Calculated properties

| Crystal | Symmetry | Method | Volume [Å³ per atom] | expt. |
|---|---|---|---|---|
| orthorhombic Cd1 O4 Pb1 Zn1 | Imma, no. 74 | r²SCAN | 13.5 | - |
| Fe2Si | Cmcm | r²SCAN | 11.4 | - |
| triclinic Ga1 In1 S1 Te3 Zn1 | P1, no. 1 | r²SCAN+rVV10 | 29.6 | - |
| hexagonal Mg1 Sn1 Sr1 | P6_3/mmc, no. 194 | r²SCAN | 30.6 | Mg1 Sn1 Sr1 (Pnma): volume = 29.35 Å³/atom (diffraction) |
| triclinic Ni7 Pt4 Ta1 | P-1, no. 2 | r²SCAN | 12.8 | - |
| Bi2NiRhO6 | P21/c | r²SCAN+U | 12.1 | - |
| orthorhombic N1 Ru1 Y3 | Cmcm, no. 63 | r²SCAN | 20.1 | - |
| orthorhombic Al5 Ir1 Pd1 Sr1 | Imm2, no. 44 | r²SCAN | 18.9 | - |
| monoclinic (NH4)2PO3F·H2O | P2_1/c, no. 14 | r²SCAN+rVV10 | 8.8 | volume = 9.20 Å³/atom (diffraction) |
| cubic Ca6 Mn1 O8 | Fm-3m, no. 225 | r²SCAN+U | 13.8 | - |
| MgCu5Ga7 | Imm2 | r²SCAN | 14.5 | - |
| orthorhombic Br1 Np1 Se1 | Pmmn, no. 59 | r²SCAN+rVV10 | 32.6 | - |
| Cs2KCuF6 double perovskite | - | r²SCAN | 17.9 | - |
| IrZnGe | P4/nmm | r²SCAN | 15.9 | - |
| orthorhombic I4 Rb1 Tl3 | Cmmm, no. 65 | r²SCAN+rVV10 | 43.6 | - |
| Mn6Co5Ge | Cmmm | r²SCAN | 12.1 | - |
| monoclinic Au1 Ir1 Sb4 | P2_1/c, no. 14 | r²SCAN | 23.5 | - |
| hexagonal B8 Ir6 Ta7 | P6/m, no. 175 | r²SCAN | 11.9 | - |
| monoclinic F6 K2 Mn1 Sr1 | P2_1/c, no. 14 | r²SCAN+U | 16.7 | - |
| Ag4SnBr6 | Cm | r²SCAN+rVV10 | 26.4 | - |
| Y2GeRuO8 | C2 | r²SCAN | 11.8 | - |
| trigonal Al1 Ca1 F6 In1 | P312, no. 149 | r²SCAN | 16.9 | - |
| orthorhombic Ag1 Al1 Ti1 | Cmcm, no. 63 | r²SCAN | 16.3 | - |
| ScPtAl2 | Cmcm | r²SCAN | 17.3 | - |
| cubic Pt1 Si1 Sr1 | P2_13, no. 198 | r²SCAN | 23.0 | - |
| trigonal Br9 Cr2 Cs3 Li1 | P-3m1, no. 164 | r²SCAN+U+rVV10 | 29.6 | - |
| monoclinic Ca3 Li1 N5 Si2 | C2/c, no. 15 | r²SCAN | 12.3 | - |
| tetragonal As2 Se1 Zr1 | P4mm, no. 99 | r²SCAN+rVV10 | 22.7 | - |
| tetragonal Ag1 Hf4 Pt1 | P4/mmm, no. 123 | r²SCAN | 19.9 | - |
| monoclinic Br6 Cs1 Li2 U1 | C2/c, no. 15 | r²SCAN+U | 39.5 | - |
| orthorhombic As3 N4 U4 | Amm2, no. 38 | r²SCAN | 17.5 | - |
| hexagonal Ga1 Ge5 Mn6 Zr1 | P-6m2, no. 187 | r²SCAN | 14.2 | - |